First-principles data

(10-11) T2-MgAl2C2 surface, film thickness 7.9 Å
functional: PBEsol+D3
calculated energy gap: 1.5 eV

GeAs2-type SiP2, two-dimensional structure, 1-layer
functional: LDA
calculated energy gap: 1.4 eV
experiment: bulk SiP2 (Pbam): optical gap = 1.89 eV (300 K, optical absorption)

3R-GaSe, two-dimensional structure, 3-layer
functional: HSE06@PBE
calculated energy gap: 2.0 eV
experiment: GaSe (R3m): band gap = 3.0 eV (film, doped, 2 layers, 77 K, Scanning tunnelling spectroscopy)

HfNbO4 [P21/c]
functional: LDA
calculated energy gap: 0.0 eV

BeZnO2 [Pmn21]
functional: GW (G0W0 from PBE)
calculated energy gap: 4.3 eV

ordered In0.5Al0.5N [I-42d]
functional: PBE0@PBE
calculated energy gap: 3.1 eV
experiment: In0.5Al0.5N (alloy, wurtzite, P63mc): optical gap = 2.56 eV (film, sputtered on sapphire, degenerate n-type 10^20-10^21 cm-3, Burstein-Moss shifted)

ordered Sn0.25Si0.75 [C2/m]
functional: rev-vdW-DF2
calculated energy gap: 0.2 eV

In2GaAl3Sb2As4 [Cm]
functional: HSE06@PBE
calculated energy gap: 1.2 eV

(001) trirutile-type Li2TiF6 surface, film thickness 4.5 Å
functional: r²SCAN+D3(BJ)-ATM
calculated energy gap: 5.3 eV

ordered Mg0.5Zn0.5Te [Cm]
functional: HSE06@PBE
calculated energy gap: 2.2 eV

Bi4Sb2Te3S6, sheet
functional: HSE06@PBE
calculated energy gap: 1.2 eV

(100) polar orthorhombic ZrO2 surface, film thickness 10.6 Å
functional: GGA-PBEsol
calculated energy gap: 3.7 eV
experiment: bulk ZrO2 (phase not stated): band gap = 5.8 eV (indirect)

(10-10) B4 MgSe surface, film thickness 11.0 Å
functional: HSE06@PBE
calculated energy gap: 3.6 eV
experiment: bulk MgSe (zinc blende, F-43m): band gap = 4.05 eV (300 K)

MoSSe [P63mc], two-dimensional structure, 1-layer
functional: LDA
calculated energy gap: 1.7 eV
experiment: MoSSe (Janus 1H monolayer, P3m1): optical gap = 1.75 eV (monolayer, 77 K, photoluminescence)

(100) Mg2SnSiN4 surface [I-4], film thickness 9.4 Å
functional: GGA-PBE
calculated energy gap: 0.2 eV

BeSnAs2 [R3m]
functional: LDA
calculated energy gap: 0.0 eV